First-principles data

monoclinic TiO (C2/m), -3% biaxial strain in the (001) plane by PBEsol+U (remark: doubtful: the average over energy may be far from the value at the Fermi level itself, and can even change the other way) => electronic DOS in a window of about ±0.2 eV centered on the Fermi energy 0.277 states/eV per atom
HfNF (F-43m, No. 216) by r2SCAN => bulk modulus K 236 GPa
ZnIn2Se4 (I-4, No. 82) by PBEsol => volume per atom 26 Å3/atom [observed: volume = 26.60 Å³/atom (diffraction)]
Co2Hf3Sn4 (Cm, No. 8) by PBE => volume per atom 20 Å3/atom
Ag2CuIn (P4/mmm, No. 123) by MACE-MPA-0 (machine-learned potential) => softest optical mode frequency at q = 0 (negative if unstable) 76.67 cm^-1
Al, +1% isotropic strain within the (001) plane by PBE => volume per atom 17 Å3/atom [observed: unstrained Al (Fm-3m): volume = 16.41 Å³/atom (diffraction)]
Ag by PBE => crystallographic density Dx 10.05 g/cm^3, a 4.147 Å [observed: density = 10.5 g/cm³ (cubic close-packed), a = 4.086 Å (fcc)]
PbGe15 (P3m1, No. 156) by PBE => electronic DOS in a window of about ±0.4 eV centered on the Fermi energy 0.083 states/eV per atom
Ba2H3NO6 (P-62m, No. 189), uniaxial strain ε = -1% along [0001] by PBEsol => electron effective mass m* 3.27 m_e
ordered Sc0.5In0.5N (R-3m, No. 166) by PET-OMAD-S+D3(BJ) (machine-learned potential) => C44 94.30 GPa
SrPbTi2O6 (I4mm, No. 107) by PBEsol => volume per atom 12 Å3/atom
Si, at 1.5 gigapascals by PBE0 => calculated band gap 1.9 eV [observed: Si (adamantine, Fd-3m) at ambient pressure: band gap = 1.12 eV (300 K)]
simple cubic Bi (Pm-3m, No. 221) by MS2 => volume per atom 33 Å3/atom [observed: Bi (R-3m): volume = 35.38 Å³/atom (diffraction)]
TiMoN (Cmmm) by PBE => calculated band gap 0.0 eV
Fe2N3 (P-3m1, No. 164) by r2SCAN => electronic DOS in a window of about ±0.2 eV centered on the Fermi energy 0.244 states/eV per atom, spin polarization near EF 41.29 %, largest single-site spin moment (m_max) 2.508 Bohr magnetons
CsRbI2 (P4/mmm) by PBE+D3(BJ) => volume per atom 46 Å3/atom
Sb, ultrathin sheet, in-plane εxx = εyy = +2% by LDA => E_vac − EF 4.1 eV
ScBa2BiO6 (Fm-3m, No. 225), ordering with P4/mmm symmetry, 100% of pairs unlike by r2SCAN (remark: doubtful) => hole effective mass (harmonic mean over directions) 1.195 m_e
SiO2 (P3_121, No. 152) by LDA => volume per atom 12 Å3/atom [observed: volume = 12.58 Å³/atom (298 K, diffraction)]
ordered GaSe0.5S0.5 (P-6m2, No. 187), at 2 gigapascals by LDA => calculated band gap 0.9 eV
Al7P4As2Sb (Cm) by GFN1-xTB (tight binding) => volume per atom 22 Å3/atom
CoSi2 (I4/mmm, No. 139) by WC (remark: doubtful: it includes the strain energy of another functional's geometry) => E − E_fluorite 366.3 meV per atom
C3Si (P-4m2, No. 115) by PET-OMAD-S (machine-learned potential) => C44 284.1 GPa, Poisson's ratio νH in the Hill approximation 0.152, empirically estimated Vickers hardness 37.03 GPa, isotropic aggregate VP 13.35 km s⁻¹, polycrystalline transverse sound velocity 8.546 km s⁻¹, ΘD (elastic) 1402 K
R-phase BiFeO3, uniaxial strain ε = +2% along [0001] by PBEsol => mean strain normal to the load axis -0.327 %